Pt₅Ni₃ [No. 166]; PBEsol; density ρ: 17.63 g cm⁻³; mean nearest-neighbour distance: 2.661 Å; length of lattice vector a: 5.385 Å; unit cell dimension c: 12.96 Å; mean distance between the nickel site and the 12 closest atoms: 2.676 Å
RbLi₂BiCl₆ [No. 148]; SevenNet-l3i5 (machine-learned potential); second-order elastic constant C44: 4.59 GPa; isotropic Poisson ratio (VRH): 0.299; speed of sound (longitudinal, polycrystalline): 2.839 km/s; transverse acoustic velocity vT in polycrystalline form: 1.519 km/s; Debye temperature from elastic constants: 160.7 K
Hf4Ru3Zn [P4/mmm], at 4 GPa; HSE06; atomic volume: 17 A^3/atom
Nb₇Ni₆ μ phase, under uniaxial strain of +2% in the [11̄00] direction; r2SCAN; unit cell dimension c: 26.65 Å; density ρ: 8.884 g cm⁻³; mean nearest-neighbour distance: 2.548 Å; shortest center-to-vertex distance in the Nb coordination polyhedron: 2.540 Å; longest Nb bond length in the first coordination shell: 3.192 Å; mean transverse strain ε_trans: -0.564 %
D022 NbAl₃, (110) biaxial strain, ε = -2%; HISS; near-Fermi-level density of states (DOS, window half-width ≈ 0.2 eV): 0.108 states/eV per atom; ΔE vs. the undeformed cell: 15.23 meV atom⁻¹; ⟨σ∥⟩ (tension positive): -8.161 GPa
Pt2NiSi3 [R3m], -3% biaxial strain in the (11-20) plane, other dimensions held; SOGGA; computed band gap: 0.0 eV
YTaO₄ [No. 115], under an applied pressure of 10 GPa; r2SCAN (remark: without LO-TO splitting); top zone-centre optical mode: 716 cm⁻¹ [measured: YTaO4 (M fergusonite (monoclinic)) at ambient pressure: highest zone-centre phonon = 825 cm⁻¹ (Raman-active modes only, Raman spectroscopy)]
Pt5SSe8Te [P3m1], +1% biaxial strain in the (0001) plane; r2SCAN-L; computed band gap: 0.0 eV
ordered Cd₀.₂Mg₀.₂Zn₀.₆O [No. 1], under uniaxial strain of +1.2% in the [010] direction; HSE06; length of lattice vector a: 4.669 Å; b-axis length: 5.784 Å; unit cell dimension c: 5.696 Å; density ρ: 5.358 g cm⁻³; mean nearest-neighbour distance: 2.001 Å; shortest center-to-vertex distance in the O coordination polyhedron: 1.966 Å
BaLaPt₄ [No. 216]; PBEsol; isotropic Poisson ratio (VRH): 0.329; speed of sound (longitudinal, polycrystalline): 3.927 km/s; transverse acoustic velocity vT in polycrystalline form: 1.982 km/s; Debye temperature from elastic constants: 244.2 K
ZrTiFe₇ [No. 8]; PBEsol; atomic volume: 13 A^3/atom
Li₂RhGa [No. 216], +2.4% biaxial (001) strain at constant perpendicular cell length; HSE06; near-Fermi-level density of states (DOS, window half-width ≈ 0.2 eV): 0.279 states/eV per atom; ⟨vF⟩: 9.307 10⁵ m/s; ΔE vs. the undeformed cell: 7.318 meV atom⁻¹; ⟨σ∥⟩ (tension positive): 3.879 GPa
ZrTaSnS₆ [No. 8]; r2SCAN+rVV10; density ρ: 4.880 g cm⁻³; mean nearest-neighbour distance: 2.500 Å; length of lattice vector a: 19.04 Å; b-axis length: 3.561 Å; unit cell dimension c: 5.856 Å; conventional unit cell angle β: 90.52 °
rocksalt KF; PBEsol; atomic volume: 19 A^3/atom [measured: volume = 19.11 Å³/atom (diffraction)]
Cr₄Mo₃ [No. 12], fixed Ti₄Mo₃ cell; LDA; near-Fermi-level density of states (DOS, window half-width ≈ 0.2 eV): 0.955 states/eV per atom
UIr₂Ge₂ [No. 139]; LDA (remark: not the ground state); computed band gap: 0.0 eV
AmO₂ [No. 225], (001) biaxial strain, ε = +2.25%; LDA+U (remark: doubtful); near-Fermi-level density of states (DOS, window half-width ≈ 0.2 eV): 0.575 states/eV per atom; ⟨vF⟩: 3.031 10⁵ m/s; spin polarisation in the vicinity of the Fermi level: 100 %
Li₂MgSn [No. 216]; SevenNet-0 (machine-learned potential); bulk modulus K: 32 GPa
WGe₂ [No. 139], (110) biaxial strain, ε = -2.4%; MACE-MPA-0 (machine-learned potential); ΔE vs. the undeformed cell: 27.75 meV atom⁻¹; ⟨σ∥⟩ (tension positive): -12.88 GPa
Ba2HgAs2 [Cmc21], -0.8% biaxial strain in the (001) plane; evGW@r2SCAN; computed min. direct gap: 0.489 eV
Ba₂TiPbO₆ [No. 123]; r2SCAN; E_form: -2.6 eV atom⁻¹
alpha-O [C2/m], started as C2/m; HSE06+D3; computed band gap: 4.3 eV
AlMo₅ [No. 65]; r2SCAN+SOC; near-Fermi-level density of states (DOS, window half-width ≈ 0.2 eV): 0.783 states/eV per atom
SnFBr [No. 12]; HSE06; computed band gap: 3.0 eV